Crystal & Symmetry & Functional & Remark & Result & observed \\
\hline
HgGa$_{4}$As$_{4}$Se & No. 160 & PET-OMAD-S+D3(BJ) (machine-learned potential) & - & formation energy from the elements -0.24 eV atom⁻¹ & - \\
W3MoS4O4 & Pm & PET-OMAD-S+D3(BJ) (machine-learned potential) & - & bulk elastic modulus 71 GPa & - \\
HgTl2SnI4 & C2/m & OFR2 & - & formation energy from the elements -0.66 eV atom⁻¹ & - \\
α-quartz GeO2 & P3121 & TM & - & volume per atom 13.1 Å³ per atom & volume 13.54 Å³/atom (298 K, diffraction) \\
In$_{2}$B$_{2}$P$_{3}$Sb & No. 160 & PET-OMAD-S (machine-learned potential) & - & elastic constant C$_{44}$ 32.68 GPa; Poisson's ratio (Voigt–Reuss–Hill average) 0.295; hardness (Vickers, empirical estimate) 5.822 GPa; aggregate compressional wave velocity V$_{P}$ 5.194 km s⁻¹; isotropic aggregate V$_{S}$ 2.802 km s⁻¹; elastic Debye temperature θ$_{D}$ 344.8 K & - \\
Ag3As & Pm-3m & LDA & - & calculated minimum direct band gap 1.508 eV & - \\
RbScCdBr$_{6}$ & No. 149 & MACE-MPA-0 (machine-learned potential) & - & formation energy from the elements -1.64 eV atom⁻¹ & - \\
Cu$_{3}$In$_{2}$ & No. 12 & HSE06 & doubtful: it includes the strain energy of another functional's geometry & formation energy from the elements 0.04 eV atom⁻¹ & - \\